First-principles data

KBiHf2O6 [R3]
functional: MVS
median energy of the optical transitions: 8.076 eV

Li7TaO6 [R3, rhombohedral], +0.5% biaxial strain parallel to (10-10)
functional: hybrid DFT (HSE06)
theoretical band gap: 6.1 eV

Cd2Zn3S3Se2 [R3m], +0.8% uniaxial strain along [0001]
functional: SevenNet-l3i5 (machine-learned potential)
volume: 24 Å³/atom

C12H8AuN5O3 [C2, monoclinic], +1.5% biaxial strain parallel to (001)
functional: r2SCANh
theoretical smallest direct gap: 2.241 eV

Ba2Au2Zn [C2/m], +1.6% biaxial strain in the (001) plane
functional: r2SCAN+SOC
theoretical band gap: 0.0 eV

perovskite-type Mn4C [Pm-3m, cubic], uniaxial [001] strain of +3.6%
functional: SevenNet-l3i5 (machine-learned potential)
energy relative to the unstrained cell: 11.72 meV/atom
uniaxial stress, positive in tension: 7.797 GPa

PbCd3S4 [Pm, monoclinic], +2.25% biaxial strain parallel to (001), zero out-of-plane strain
functional: hybrid DFT (HSE06)
theoretical band gap: 1.6 eV

Ta2Zn2C [R-3m, rhombohedral], fixed Ta2Au2C cell
functional: BEEF-vdW
density of states within about 0.2 eV of the Fermi level: 0.474 states/eV per atom

Li8Se3SO16 [P2, monoclinic]
functional: mBJ
onset of strong absorption (10 per μm): 7.463 eV
reflectance at 589 nm: 4.083 %
refractive index at 589 nm: 1.506
extinction coefficient at 589 nm: 0.000
refractive index at 193 nm: 1.665
extinction coefficient at 193 nm: 0.000

C6H7NO3 [P21/m, monoclinic], at 6 GPa
functional: r2SCAN+D3(BJ)
volume: 7 Å³/atom
observed: C6H7NO3 (P21/m) at ambient pressure: volume = 9.54 Å³/atom (200 K, diffraction)

Ta3Zr2Fe2 [C2/m]
functional: DFT-PBEsol
density of states within about 0.2 eV of the Fermi level: 0.906 states/eV per atom

C10H16N2O2 [P-1, triclinic], at 1.5 GPa
functional: rVV10
lowest optical phonon at the zone centre (negative if imaginary): 84.83 cm⁻¹

Cd3BeTe4 [R3m]
functional: hybrid DFT (HSE06)
formation energy: -0.5 eV/atom

Mo3Se2Te4 [P3m1, trigonal]
functional: rev-vdW-DF2
volume: 24 Å³/atom

Tl2WBr6 [Fm-3m, cubic]
functional: DFT (r2SCAN)
density of states within about 0.2 eV of the Fermi level: 1.125 states/eV per atom

Ba2IrAl [R3m, rhombohedral]
functional: HISS
density of states within about 0.2 eV of the Fermi level: 0.816 states/eV per atom
mean Fermi velocity: 3.023 10⁵ m/s

MnRu2PtNi4 [P4/mmm]
functional: DFT-PBEsol
lowest optical phonon at the zone centre (negative if imaginary): 114.8 cm⁻¹

VTaSiC3 [P3m1, trigonal]
functional: hybrid DFT (HSE06)
theoretical band gap: 0.0 eV

Ca2AsI [P3m1, trigonal]
functional: DFT-PBEsol
remark: doubtful
hole mass (harmonic mean over directions): 0.999 m_e

C5FeO5 [C2/c, monoclinic]
functional: r2SCAN+rVV10
lattice constant a: 11.45 Å
lattice constant b: 6.612 Å
lattice constant c: 9.019 Å
density: 2.008 g/cm³
mean distance to the nearest neighbour: 1.201 Å
β of the conventional cell: 108.4 °
observed: a = 11.71, b = 6.8, c = 9.28 Å (X-ray diffraction, on the paper's own axes)

AuAlS2 [I-42d, tetragonal]
functional: DFT (r2SCAN)
hole mass (harmonic mean over directions): 0.800 m_e

TaVSi6C8 [Pm], +3% uniaxial strain along [100]
functional: DFT-PBEsol
reflectance at 589 nm: 32.54 %
refractive index at 589 nm: 3.417
extinction coefficient at 589 nm: 0.866
refractive index at 193 nm: 3.004
extinction coefficient at 193 nm: 1.972

BaNiO3 [Pm-3m, cubic]
functional: hybrid DFT (HSE06)
density of states within about 0.2 eV of the Fermi level: 0.322 states/eV per atom
largest spin moment on one atom: 1.230 μB

CoNi3Ge2 [P4mm], +2.4% biaxial strain in the (001) plane
functional: DFT (r2SCAN)
lattice constant a: 3.534 Å
lattice constant c: 5.883 Å
density: 8.596 g/cm³
mean distance to the nearest neighbour: 2.308 Å
shortest distance from Co to its first shell of neighbours: 2.274 Å
longest distance from Co to its first shell of neighbours: 2.695 Å

Ni2Mo2AgCu3 [P4mm], on the lattice of Ti2Mo2AgCu3
functional: DFT (r2SCAN)
mean distance to the nearest neighbour: 2.614 Å
mean distance from the Ni site to its first shell of neighbours: 2.786 Å

TeI4 [I41/amd], +2.25% uniaxial strain along [001]
functional: DFT (LDA)
electron effective mass: 1.19 m_e

FeSbO4 [I41md], +1.2% biaxial strain in the (001) plane
functional: hybrid DFT (HSE06)
remark: doubtful: the result may have an error that comes from the set-up or the analysis
largest spin moment on one atom: 4.173 μB

CrNiSi [Pnma], spins parallel
functional: DFT (LDA)
largest spin moment on one atom: 1.329 μB

Cs2LiVI6 [P-3m1], +1% uniaxial strain along [0001]
functional: DFT-PBEsol
magnetic moment: 0.2 μB/atom

MgTiCl6 [P-3, trigonal]
functional: DFT-PBEsol
volume: 24 Å³/atom

Rb2Sb2SSe3 [P1, triclinic]
functional: DFT (r2SCAN)
transverse speed of sound in a polycrystal: 1.228 km/s
elastic Debye temperature: 123.9 K

Y2Pd2In [P4/mbm]
functional: DFT (r2SCAN)
volume: 22 Å³/atom